Computed values

crystal	space group	case	method	volume [Å^3/atom]	measured
B1 HfC	-	-	PBEsol	12	-
SrPt3In2	No. 191	-	HISS	21	-
ordered SrS0.5Te0.5	No. 160	-	PET-OMat-S (machine-learned potential)	33	-
Sc2InBN4	No. 160	-	r2SCAN	10	-
NaCl-type GaTe	-	-	PBEsol	24	GaTe (C2/m): volume = 29.94 Å³/atom (diffraction)
Y3Sc2GaN6	No. 12	-	r2SCAN	13	-
Ag2Hg2Sc2TeS5	P1	-	r2SCAN	26	-
Ti2MoNi	No. 123	-	r2SCAN	15	-
Si2CN4	No. 41	uniaxial strain ε = +1.2% along [100]	PET-MAD-S 1.6 (machine-learned potential)	13	-
HfSSe	No. 156	P = 8 GPa	PET-OMat-S+D3(BJ) (machine-learned potential)	20	-
Ba2Cu3O5	No. 65	-	r2SCAN	15	-
Lu2PdAg	P4/mmm	-	OFR2	21	-